With PET-OMat-S+D3(BJ) (machine-learned potential), we obtain for ZrGeO4 (space group I-4m2) (remark: without LO-TO splitting) a top zone-centre optical mode of 711 cm^-1. As measured, ZrGeO4 (I41/a) has a highest zone-centre phonon of 802 cm⁻¹ (powder, Raman spectroscopy).
With GGA-PBEsol, we obtain for PbHgSTe (space group Pmm2) (on the lattice of CdHgSTe) (remark: without LO-TO splitting) a top zone-centre optical mode of 295 cm^-1.
With PET-MAD-S 1.6 (machine-learned potential), we obtain for monoclinic In<sub>2</sub>GaAsPSb (space group Cm) (strained +2.25% in shear between [100] and [010]) (remark: without LO-TO splitting) a top zone-centre optical mode of 334 cm^-1.
Calculations on B19 TiPt (space group Pmma) (+1% biaxial strain in the (001) plane) with r²SCAN (remark: without LO-TO splitting) yield a top zone-centre optical mode of 244 cm^-1.
With SevenNet-l3i5 (machine-learned potential), we obtain for monoclinic TiNbAl<sub>6</sub> intermetallic (space group C2/m) (remark: without LO-TO splitting) a top zone-centre optical mode of 329 cm^-1.
Calculations on Ca2Mg2AsSe2Cl (space group Imm2) with GGA-PBEsol (remark: without LO-TO splitting) yield a top zone-centre optical mode of 274 cm^-1.
Calculations on hexagonal NiGaO<sub>3</sub> (nickel gallium oxide) (space group P6<sub>3</sub>/mmc) (+0.5% (11-20) biaxial strain) with SevenNet-0 (machine-learned potential) (remark: without LO-TO splitting) yield a top zone-centre optical mode of 588 cm^-1.
With r²SCAN, we obtain for rhombohedral ZnMoF<sub>6</sub> (zinc molybdenum fluoride) (space group R-3) (remark: without LO-TO splitting) a top zone-centre optical mode of 641 cm^-1.
With PET-MAD-S 1.6 (machine-learned potential), we obtain for Ti2MoGe2 (space group C2/m) (remark: without LO-TO splitting) a top zone-centre optical mode of 306 cm^-1.
With r2SCAN+D4, we obtain for orthorhombic RbO<sub>2</sub>Cl (space group Cmcm) (+0.5% (001) biaxial strain) (remark: without LO-TO splitting) a top zone-centre optical mode of 830 cm^-1.
Calculations on tetragonal ordered Ga<sub>0.75</sub>Al<sub>0.25</sub>N (space group I-42m) (uniaxial strain ε = -3% along [001]) with r²SCAN (remark: without LO-TO splitting) yield a top zone-centre optical mode of 723 cm^-1.
With r²SCAN, we obtain for tetragonal Ca<sub>3</sub>Pt<sub>4</sub>Zn intermetallic (space group I4/mmm) (remark: without LO-TO splitting) a top zone-centre optical mode of 268 cm^-1.
With optB88-vdW, we obtain for hexagonal CdHgSeTe (space group P-6m2) (remark: without LO-TO splitting) a top zone-centre optical mode of 146 cm^-1.
Calculations on ScZr3N (space group Pm-3m) with PET-OMAD-S (machine-learned potential) (remark: without LO-TO splitting) yield a top zone-centre optical mode of 507 cm^-1.
Calculations on orthorhombic Ba<sub>2</sub>NaO<sub>3</sub> (barium sodium oxide) (space group Immm) with MACE-MPA-0 (machine-learned potential) (remark: without LO-TO splitting) yield a top zone-centre optical mode of 459 cm^-1.
Calculations on trigonal KIrS<sub>2</sub> (potassium iridium sulfide) (space group P-3m1) with GGA-PBEsol (remark: without LO-TO splitting) yield a top zone-centre optical mode of 344 cm^-1.